{"compound": "monoclinic BaPb2Br5Cl", "space_group": "Cm", "method": "DD-r²SCANH", "calculated smallest direct gap [eV]": 5.273}
{"compound": "NbTi2RuN4", "space_group": "P3m1", "method": "PET-MAD-S 1.6 (machine-learned potential)", "elastic constant C44 [GPa]": 171.2, "Poisson's ratio (Hill average)": 0.261, "longitudinal speed of sound in a polycrystal [km/s]": 8.012, "transverse speed of sound in a polycrystal [km/s]": 4.554, "elastic Debye temperature [K]": 698.2}
{"compound": "rhombohedral Cs4BeSb2", "space_group": "R-3m", "method": "r2SCAN", "remark": "without LO-TO splitting", "highest zone-center phonon frequency [cm⁻¹]": 707}
{"compound": "CaZn3Se3Te", "space_group": "R3m", "method": "r2SCAN", "mean electron effective mass [electron masses]": 0.16}
{"compound": "HfTi3", "space_group": "Cmcm", "method": "LDA", "calculated band gap [eV]": 0.00}
{"compound": "wurtzite BAs", "space_group": "P63mc", "system": "-4.5% uniaxial strain along [0001]", "method": "r2SCAN", "mean transverse strain [%]": 0.316}
{"compound": "monoclinic InGa6P4Sb3", "space_group": "Cm", "method": "r2SCAN", "remark": "doubtful", "mean electron effective mass [electron masses]": 0.06}
{"compound": "cubic Ba2GdSbO6", "space_group": "Fm-3m", "measured": "band gap 4.46 eV (UV-Vis reflectance)", "method": "PBEsol", "remark": "doubtful", "calculated band gap [eV]": 3.76}
{"compound": "MoPt3", "space_group": "Pmmm", "method": "r2SCAN", "lowest optical phonon at the zone centre (negative if imaginary) [cm⁻¹]": 87.15}
{"compound": "CrC", "space_group": "Fm-3m", "system": "-1.6% biaxial strain in the (110) plane", "method": "r2SCAN", "lowest optical phonon at the zone centre (negative if imaginary) [cm⁻¹]": 435.7}
{"compound": "tetragonal GaVO4", "space_group": "I-4", "system": "at 2 GPa", "method": "PBEsol", "lowest optical phonon at the zone centre (negative if imaginary) [cm⁻¹]": 114.7}
{"compound": "rhombohedral Pd", "space_group": "R-3m", "measured": "Pd (phase not stated): band gap 0 eV (a metal, no gap)", "method": "HSE06", "calculated band gap [eV]": 0.00}
{"compound": "tetragonal RuO2", "space_group": "P42/mnm", "system": "(001) plane strained biaxially by -1.5%", "measured": "unstrained RuO2 (rutile, P42/mnm): highest zone-centre phonon 716 cm⁻¹ (single crystal, B2g, highest of Raman-active modes only, Raman scattering)", "method": "HSE06", "remark": "without LO-TO splitting", "highest zone-center phonon frequency [cm⁻¹]": 760}
{"compound": "Al2PAs", "space_group": "R3m", "method": "LDA", "remark": "without LO-TO splitting", "highest zone-center phonon frequency [cm⁻¹]": 427}
{"compound": "BaLaNi2As2", "space_group": "P-3m1", "method": "r2SCAN", "calculated band gap [eV]": 0.00}
{"compound": "monoclinic Ta3Mo2WB6", "space_group": "C2", "method": "MS0", "density of states within about 0.4 eV of the Fermi level [states/eV per atom]": 0.329}